| Crystal | Symmetry | System | Functional | Remark | Result | measured |
|---|---|---|---|---|---|---|
| hexagonal ZrWSe2Te2 | P-6m2 | - | rVV10 | without LO-TO splitting | highest phonon wavenumber at q = 0 (without LO–TO splitting) 271 cm^-1 | - |
| tetragonal VCo3Zn2 | P4/mmm | - | SOGGA | - | volume per atom 11.2 Å³/atom | - |
| rhombohedral MgScCoNi3 | R3m | - | LDA | doubtful: it includes the strain energy of another functional's geometry | heat of formation -0.36 eV atom⁻¹ | - |
| Li3Sb | Pm-3n | - | HSE06 | - | theoretical direct band gap 0.894 eV | Li3Sb (Fm-3m): smallest direct gap 3.1 eV (film, optical) |
| trigonal LiHgBiF6 | P3 | - | SevenNet-l3i5 (machine-learned potential) | - | Hill shear modulus 20.95 GPa; Young's modulus E in the Hill approximation 55.30 GPa; single-crystal elastic constant C11 75.25 GPa; single-crystal elastic constant C12 39.09 GPa; single-crystal elastic constant C13 38.41 GPa; single-crystal elastic constant C33 78.09 GPa | - |
| Al6As5Sb | P-4m2 | - | LDA | doubtful | directionally averaged hole effective mass (harmonic mean) 0.257 m₀ | - |
| trigonal MgZn3Se2Te2 | P3m1 | at 2 GPa | PBEsol+U+D3(BJ)+SOC | without LO-TO splitting | highest phonon wavenumber at q = 0 (without LO–TO splitting) 335 cm^-1 | - |
| NbCoRuSi2 | I-4m2 | - | r2SCAN | - | lowest zone-centre optic mode frequency (negative when imaginary) 95.75 cm^-1 | - |
| monoclinic Pb2BiNbO6 | C2/m | - | r2SCAN | - | volume per atom 15.1 Å³/atom | - |
| orthorhombic ZnGaAsO | Pca21 | - | r2SCAN | - | directionally averaged hole effective mass (harmonic mean) 1.161 m₀ | - |
| orthorhombic Ga2Al2Sb3As | Pmm2 | - | PBEsol | - | heat of formation -0.15 eV atom⁻¹ | - |
| hexagonal aluminium antimonide (AlSb) | P63/mmc | -2% biaxial strain in the (0001) plane | HSE06 | doubtful | total energy per atom referenced to zero strain 7.931 meV atom⁻¹ | - |